crystal & space group & system & functional & remark & magnetic moment [μB/atom] & measured \\
\hline
AlTiIrNb & No. 216 & - & vdW-DF-C09 & not the ground state & 0.42 & - \\
BaNd$_{3}$N & No. 221 & - & r²SCAN & - & 2.46 & - \\
MnPb2 & I4/mcm & +1.5% shear strain between [110] and [001] & optB86b-vdW & - & 0.00 & - \\
ZnMnHg2S2Se2 & P1 & - & HSE & - & 0.00 & - \\
L10 MnPt & - & -1.6% uniaxial strain along [001] & LDA (VWN) & - & 0.00 & - \\
NbAgCo3Ni & R3m & +1.5% biaxial strain in the (0001) plane, other dimensions held & vdW-DF-cx & - & 0.47 & - \\
Sr2Cr2OTe2F2 & I4/mmm & at 12 GPa & GGA-PBEsol & - & 0.46 & - \\
RhVSb & No. 216 & at 2.5 GPa & LDA (VWN) & - & 0.33 & - \\
Pd$_{3}$Eu$_{2}$ & No. 71 & - & BEEF-vdW & - & 2.79 & - \\
MnSr$_{2}$O$_{2}$Cl$_{2}$ & No. 139 & +1.6% uniaxial strain along [001], other dimensions held & r²SCAN & - & 0.71 & - \\
La$_{2}$Gd$_{2}$O$_{3}$N & No. 6 & - & GGA-PBEsol & - & 1.70 & - \\
SnNiPd$_{2}$ & No. 225 & on the lattice of Pd2AgSn & HSE & - & 0.25 & - \\
CuFeSb & P4/nmm & - & HISS & - & 0.93 & saturation moment per atom = 0.5667 μB (polycrystal, 2 K, SQUID magnetometry) \\
CoTa & No. 221 & on the lattice of VCo & HSE & - & 0.92 & - \\
ULi$_{3}$O$_{4}$ & No. 139 & - & OFR2 & - & 0.12 & - \\
RuMnScSi$_{2}$ & No. 119 & - & GGA-PBEsol & doubtful: it relaxed to a cell whose proportions differ from the given one's by over 8% & 0.53 & - \\